Simulation summary

crystal	symmetry	system	functional	calculated E_gap [eV]	measured
Yb2OsH6	Fm-3m	-	hybrid DFT (HSE06)	1.92	-
LiGaAl2SnAs4	R3m	-	hybrid DFT (HSE06)	1.49	-
MgCdSe4	R-3	-	hybrid DFT (HSE06)	1.98	-
chalcopyrite InGaP2	I-42d	-	hybrid DFT (HSE06)	1.96	InGaP2 (alloy, F-43m): band gap = 1.9 eV (295 K)
Sr3MgIrO6	R-3c	-	hybrid DFT (HSE06)	1.37	-
LaPt4Ag	F-43m	-	DFT (r2SCAN)	0.00	-
Cd8Te7Se	F-43m	-	r2SCAN+rVV10	0.98	-
Ag2BeSnS4	I-4	-	hybrid DFT (HSE06)	2.08	-
BaSc2Te4	Pnma	-	hybrid DFT (HSE06)	1.10	-
Sr2AlVO6	Fm-3m	-	DFT (r2SCAN)	1.52	-
TaWSi4	P4/mmm	-	r2SCANh	0.00	-
spinel magnesium thioaluminate	-	start: r²SCAN	GW (G0W0@r2SCAN)	4.24	MgAl2S4 (Pnma): optical gap = 4.33 eV (at 13 K, by optical absorption, on a single crystal)
Co8Sn	I4/mmm	-	DFT (r2SCAN)	0.00	-
MgZn4S5	Cmc21	-	hybrid DFT (HSE06)	3.70	-
BaBe(CN2)2	Pnma	-	r2SCAN+rVV10	4.09	-
Ca2As2O7 (dicalcium diarsenate)	Imma	-	G0W0 with spin-orbit coupling	3.87	-